PBEsol gives delafossite CuScO2 [R-3m] a volume per atom of 12.5 Å³/atom. Measurements on it find a volume of 12.75 Å³/atom (diffraction).

PBEsol predicts that A15 V3Sn [Pm-3n] has a volume per atom of 14.7 Å³/atom. When it is measured, the volume is 15.35 Å³/atom (diffraction).

PET-MAD-S 1.6 (machine-learned potential) gives MgAl2Se4 spinel a volume per atom of 22.2 Å³/atom.

PBEsol gives wurtzite MgTe [P63mc] a volume per atom of 33.4 Å³/atom. In the lab, it shows a volume of 33.00 Å³/atom (diffraction).

PET-OMAD-S (machine-learned potential) gives rock-salt cesium bromide [Fm-3m] a volume per atom of 46.4 Å³/atom.

PBEsol gives indium aluminum antimonide (In2AlSb3) [Imm2] a volume per atom of 32.7 Å³/atom.

PET-OMAD-S+D3(BJ) (machine-learned potential) gives cristobalite-like boron phosphate (+1.5% equibiaxial strain in (100)) a volume per atom of 10.7 Å³/atom. Experiment gives unstrained BPO4 (I-4) a volume of 10.38 Å³/atom (diffraction).

PBEsol gives zirconia (ZrO2) [P42/nmc] (+3% equibiaxial strain in (001)) a volume per atom of 11.7 Å³/atom. As measured, unstrained ZrO2 (P42/nmc) has a volume of 11.16 Å³/atom (diffraction).